PET-OMAD-S+D3(BJ) (machine-learned potential) predicts that ordered AlAs$_{0.75}$Sb$_{0.25}$ (R3m) (ε$_{biax}$ = +1.2% in the (10$\bar{1}$0) plane) has a mean atomic volume of 24.0 Å^3/atom. rev-vdW-DF2 gives scandium niobate (P$\bar{4}$m2) a mean atomic volume of 10.8 Å^3/atom. r2SCAN gives Mg3Sn (Pm-3m) a mean atomic volume of 22.0 Å^3/atom. As measured, YTaO4 (P2/c) has a volume of 12.22 Å³/atom (diffraction). MACE-MPA-0+D3(BJ) (machine-learned potential) gives yttrium tantalate (I$\bar{4}$m2) a mean atomic volume of 15.0 Å^3/atom. bond-order (force field) predicts that Cd2SeTe (P-4m2) (-2.4% biaxial strain in the (001) plane) has a mean atomic volume of 30.0 Å^3/atom. Measurements on unstrained TaTe4 (P4cc) find a volume of 28.89 Å³/atom (diffraction). PBE predicts that tantalum tetratelluride (P4/mcc) (ε$_{biax}$ = -1.2% in the (001) plane) has a mean atomic volume of 30.4 Å^3/atom. optB88-vdW gives bismuth oxytelluride (R3m) (external pressure of 2 GPa) a mean atomic volume of 21.7 Å^3/atom. In the lab, InAs (F-43m) shows a volume of 27.79 Å³/atom (diffraction). PBEsol predicts that InAs (Pa-3) has a mean atomic volume of 25.6 Å^3/atom. PET-OMat-S (machine-learned potential) gives ZrSiC$_{2}$ (P3m1) a mean atomic volume of 13.5 Å^3/atom. MACE-MPA-0 (machine-learned potential) predicts that TiSnPb$_{2}$O$_{6}$ (Imm2) has a mean atomic volume of 13.6 Å^3/atom. PET-OMAD-S (machine-learned potential) predicts that Al$_{2}$GaCaAs (P3m1) (uniaxial strain ε = -2% along [0001]) has a mean atomic volume of 21.1 Å^3/atom. PET-OMAD-S (machine-learned potential) gives Tl$_{9}$ScLa$_{2}$ (P$\bar{3}$m1) a mean atomic volume of 26.5 Å^3/atom.